According to r2SCAN, Ba₂Pt₄CuZn₃ (P4̄m2) has a mean Bader atomic volume of barium of 23.6 Å³, a mean Bader atomic volume of platinum of 24.8 Å³, a mean Bader atomic volume of copper of 14.6 Å³ and a mean Bader atomic volume of zinc of 13.8 Å³.

At the r2SCAN level, MnPd₃Sb (P4/mmm) shows a mean Bader atomic volume of manganese of 11.1 Å³, a mean Bader atomic volume of palladium of 17.5 Å³ and a mean Bader atomic volume of antimony of 19.5 Å³.

At the r2SCAN level, Ba₄HgIn (P4/mmm) shows a lightness (L*) of 78, an a* (CIELAB colour) of 2, a b* coordinate in CIELAB colour space of 11 and a metric chroma C*ab of 11.

According to r2SCAN, CaPtSi₃ (I4mm) (remark: metallic, and in good metals electrons carry most of the heat) has an electronic heat conductivity λe at 300 K by the Wiedemann–Franz–Lorenz law of 31 W/mK, a Pugh ratio (K/G) of 2.30, a longitudinal wave speed cL of 5.42 km/s, a shear-wave speed cs of 2.84 km/s, a mean sound velocity vm of 3.18 km/s, a TD of 364 K and an amorphous limit of the lattice thermal conductivity of 0.91 W/mK. Experiment gives CaPtSi3 (I4mm) a Debye temperature of 370 K (polycrystal, calorimetric, T^3 term of low-temperature specific heat).

At the r2SCAN+rVV10 level, Cs2LaYSe4 (P-3m1) shows a cell volume per atom of 34 Å³/atom.

At the r2SCAN level, WFe3 (Immm) shows a σ_abs/V for a small spherical nanoparticle in water at λ = 400–700 nm of 10 μm²/μm³ and a σ_abs/V for a small spherical nanoparticle in water at λ = 700–1350 nm of 3.9 μm²/μm³.

At the r2SCAN level, Ag₂RuO₄ (C2/m) shows a bulk elastic modulus of 112 GPa.

According to r2SCAN, the 193Ir Mössbauer spectrum of SrRuIrGe2 (I-4m2) has an Ir isomer shift relative to Ir metal of -0.54 mm/s.